First-principles data

B24C3O2 [Cm, #8]; HSE06; calculated bandgap energy: 3.61 eV
Fe9GaLu2 [P-6m2, #187]; r2SCAN; calculated bandgap energy: 0.00 eV
B22Br7F2H2N22Sb5 [P1, #1]; r2SCAN+rVV10; calculated bandgap energy: 0.94 eV
FeMn2O3 [Ibam, #72]; HSE06; calculated bandgap energy: 2.12 eV
Au4La2O2Ti [P4/mmm, #123]; r2SCAN; calculated bandgap energy: 0.00 eV
rock-salt ScS [Fm-3m]; r2SCAN; calculated bandgap energy: 0.00 eV; vs measured: band gap = 0 eV (metallic, no gap)
Au2MoO6 [P42/mnm]; r2SCAN; calculated bandgap energy: 0.43 eV
CdCu3S5Sb [Pmn21, #31]; r2SCAN+rVV10; calculated bandgap energy: 0.00 eV